triclinic RhCu₆O₈ (P1̄) by DFT-r2SCAN => atomic volume 10.6 Å3/atom
triclinic Zr₁₅ScLiO₃₁ (P1) by DFT-r2SCAN => atomic volume 11.8 Å3/atom
orthorhombic Ta₈SbSe (Pmma) by DFT-r2SCAN => atomic volume 19.7 Å3/atom
monoclinic In₆Pd₇IrMgLi₉ (P2) by r²SCAN+rVV10 => atomic volume 15.7 Å3/atom
monoclinic PtFeP₆ (C2/m) by BEEF-vdW => atomic volume 15.7 Å3/atom
MgTe (Fm-3m) by r²SCAN+rVV10 => atomic volume 26.0 Å3/atom; vs measured: MgTe (P63mc): volume = 32.42 Å³/atom (diffraction)
cubic V₂CdCu₅O₁₂ (Pn3̄) by DFT-r2SCAN => atomic volume 9.6 Å3/atom
orthorhombic TcPbO₃ (Cmc2₁) by DFT-r2SCAN => atomic volume 13.8 Å3/atom
trigonal SnHf₃Sc₃Hg₂N₅ (P3m1), no spin by DFT-r2SCAN => atomic volume 14.9 Å3/atom
Ba7Ta6O21 (R-3m) by DFT-r2SCAN => atomic volume 14.2 Å3/atom
LiZr2Ag2Al (P4/mmm) by DFT-r2SCAN => atomic volume 18.0 Å3/atom
LaSiTe3 (R-3) by DFT-r2SCAN => atomic volume 37.9 Å3/atom
orthorhombic palladium(IV) oxide (Pnnm) by r²SCAN+rVV10 => atomic volume 10.9 Å3/atom
Y2O2Te (P-3m1) by r²SCAN+rVV10 => atomic volume 18.9 Å3/atom
monoclinic digallium trisulfide (P2₁) by r²SCAN+rVV10 => atomic volume 24.4 Å3/atom; vs measured: Ga2S3 (Cc): volume = 21.34 Å³/atom (294 K, diffraction)
hexagonal Pt₆Sb (P6₃/m) by DFT-r2SCAN => atomic volume 16.1 Å3/atom
orthorhombic SnMn₄Ca₂₇O₃₂ (Cmmm) by r²SCAN+U => atomic volume 13.5 Å3/atom
LiAlSnSiN4 (P21/c) by DFT-r2SCAN => atomic volume 11.3 Å3/atom
orthorhombic rubidium perrhenate (Pnma) by r²SCAN+rVV10 => atomic volume 18.0 Å3/atom
monoclinic lanthanum orthoborate (C2/c) by HSEsol => atomic volume 12.3 Å3/atom; vs measured: LaBO3 (Pnma): volume = 12.39 Å³/atom (296 K, diffraction)
La5NSe4 (C2/m) by DFT-r2SCAN => atomic volume 26.4 Å3/atom
TlSnNb2S4 (Pmm2) by r²SCAN+rVV10 => atomic volume 21.3 Å3/atom
monoclinic EuZn₇Ni₈C₃₂N₃₂ (C2) by DFT-r2SCAN => atomic volume 17.0 Å3/atom
triclinic NaLiCa₂Mn₂V₄P₆O₂₄ (P1) by r²SCAN+U => atomic volume 11.3 Å3/atom
SrMgO2 (Pnma) by DFT-r2SCAN => atomic volume 13.8 Å3/atom
tetragonal PtCoN (P4/mmm) by DFT-r2SCAN => atomic volume 11.8 Å3/atom
Os3As2S4 (P21) by DFT-r2SCAN => atomic volume 16.2 Å3/atom
LuZnBe(PO4)F4 (I-4m2) by DFT-r2SCAN => atomic volume 10.7 Å3/atom
rhombohedral ZrY₅LuN₆F₂ (R3m) by r²SCAN+rVV10 => atomic volume 13.8 Å3/atom
triclinic AlMn₄Cu₇PbGe₃Se₁₆ (P1) by DFT-r2SCAN => atomic volume 23.2 Å3/atom
hexagonal Ag₂Sr₃S₄ (P6₃mc) by r²SCAN+rVV10 => atomic volume 24.4 Å3/atom
tetragonal IrTi₂O₆ (P4₂/mnm) by DFT-PBEsol => atomic volume 10.4 Å3/atom